{"compound": "Zr2AlC MAX phase", "space_group": "P63/mmc", "system": "(11-20) facet, slab thickness = 4.9 Å", "method": "GGA-PBE", "work function φ [eV]": 3.0}
{"compound": "Sn2GeSeTe2", "space_group": "P3m1", "method": "r²SCAN", "calculated max. energy gap near E_F [eV]": 0.473, "calculated energy separation between the highest filled and lowest empty states [eV]": 0.473}
{"compound": "MgSnO2", "space_group": "Pm", "system": "neutral Mg vacancy defect (site 2 of 3), 24-atom supercell, referenced to the pure elements", "method": "r²SCAN", "remark": "doubtful: it includes the strain energy of another functional's geometry", "E_f [eV]": 4.7}
{"compound": "CsRb3F4", "space_group": "Pm-3m", "method": "GGA-PBEsol", "crystallographic density D_x [g/cc]": 4.144, "average nearest-neighbor distance [angstrom]": 2.856, "a-axis length [angstrom]": 5.713, "mean interatomic distance between rubidium and its 6 nearest neighbouring atoms [angstrom]": 2.856, "mean interatomic distance between cesium and its 6 nearest neighbouring atoms [angstrom]": 2.856}
{"compound": "B2 TaW", "method": "rev-vdW-DF2", "electronic density of states near the Fermi level (within about 0.4 eV) [states/eV per atom]": 0.700, "arithmetic mean of the Voigt and Reuss shear moduli [GPa]": 82.80, "E_VRH [GPa]": 223.9, "ν_H": 0.352, "longitudinal wave velocity of the polycrystalline aggregate [km s⁻¹]": 4.484, "shear sound speed (polycrystalline) [km s⁻¹]": 2.142}
{"compound": "CsRbGeF6", "space_group": "F-43m", "system": "neutral Cs vacancy, 36-atom cell", "method": "GGA-PBE", "total spin magnetic moment of the cell [μB]": 1, "maximum site-projected spin moment [μB]": 0.044}
{"compound": "Ca3SnTe4", "space_group": "Pm-3m", "method": "PET-MAD-S 1.6 (machine-learned potential)", "arithmetic mean of the Voigt and Reuss shear moduli [GPa]": 26.29, "E_VRH [GPa]": 65.05, "highest Γ-point phonon frequency of the simulation cell [cm^-1]": 162.1, "mixing enthalpy with respect to Fm-3m SnTe and Fm-3m CaTe [meV per atom]": 8.582, "ν_H": 0.237, "longitudinal wave velocity of the polycrystalline aggregate [km s⁻¹]": 3.985}
{"compound": "TiNb5C3N3", "space_group": "Cm", "system": "O replacing C (site 2 of 3), 16.7% O substitution", "method": "LDA", "electronic density of states near the Fermi level (within about 0.4 eV) [states/eV per atom]": 0.384}
{"compound": "orthorhombic ZnSb", "space_group": "Pbca", "system": "(010) surface, 11.5 Å film", "method": "GGA-PBEsol", "average nearest-neighbor distance [angstrom]": 2.599, "geometric slab thickness excluding atomic radii [angstrom]": 9.651, "shortest nearest-neighbor distance [angstrom]": 2.545}
{"compound": "LaYN2", "space_group": "P4/mmm", "method": "MACE-MPA-0 (machine-learned potential)", "mean atomic volume [Å³ per atom]": 17}
{"compound": "α-cobalt", "space_group": "P63/mmc", "method": "GGA-PBEsol", "electronic density of states near the Fermi level (within about 0.4 eV) [states/eV per atom]": 0.962, "maximum site-projected spin moment [μB]": 1.655, "measured": "ordered moment = 1.71 μB (powder, for Co)"}
{"compound": "K3Ca2SbO6", "space_group": "Fddd", "method": "GGA-PBEsol", "a-axis length [angstrom]": 7.193, "b-axis lattice constant [angstrom]": 9.823, "cell parameter along the c axis [angstrom]": 20.09}
{"compound": "Ca2MgNi3H9", "space_group": "P-3m1", "method": "GGA-PBE", "remark": "doubtful: it includes the strain energy of another functional's geometry", "mixing enthalpy with respect to R-3m CaNiH3 and R-3m MgNiH3 [meV per atom]": 1.472}
{"compound": "In3PSb2", "space_group": "P3m1", "method": "LDA", "electronic density of states near the Fermi level (within about 0.4 eV) [states/eV per atom]": 0.063}
{"compound": "SiGe", "space_group": "C2/c", "method": "LDA", "electronic density of states near the Fermi level (within about 0.2 eV) [states/eV per atom]": 0.156}
{"compound": "MgZnCd2O4", "space_group": "Cmc21", "method": "r²SCAN", "electron effective mass m* [m_0]": 0.20}
{"compound": "Pt4Bi7Sb", "space_group": "R3", "method": "vdW-DF-cx", "electronic density of states near the Fermi level (within about 0.4 eV) [states/eV per atom]": 0.355}
{"compound": "LiRh2As", "space_group": "Fm-3m", "system": "(110) facet, slab thickness = 4.1 Å", "method": "GGA-PBEsol", "electronic density of states near the Fermi level (within about 0.2 eV) [states/eV per atom]": 0.748}
{"compound": "WNb2", "space_group": "P-3m1", "system": "vanadium replacing W, biaxially strained by +1% in the (0001) plane ({111} in cubic notation), substituted fraction 1/9", "method": "PET-OMat-S (machine-learned potential)", "substitution energy E_sub [eV]": 0.3}
{"compound": "Ga2Al2SbPAs2", "space_group": "Fmm2", "system": "neutral P vacancy, 32-atom cell, from the pure elements", "method": "r²SCAN", "E_f [eV]": 3.8}
{"compound": "Ga2NAs", "space_group": "Pmn21", "system": "(100) facet, slab thickness = 7.1 Å", "method": "r2SCAN+rVV10", "ionization potential [eV]": 5.5}
{"compound": "Zn3S2Te", "space_group": "R3", "method": "Stillinger-Weber (force field)", "mean atomic volume [Å³ per atom]": 23}
{"compound": "TaNbO5", "space_group": "Cm", "system": "(010) facet, slab thickness = 5.8 Å", "method": "GGA-PBE", "electron affinity (EA) [eV]": 3.7}
{"compound": "hexagonal close-packed rhodium metal", "system": "(0001) facet, slab thickness = 19.5 Å", "method": "LDA", "calculated E_gap [eV]": 0.0, "measured": "bulk Rh (Fm-3m): band gap = 0 eV (a metal, no gap)"}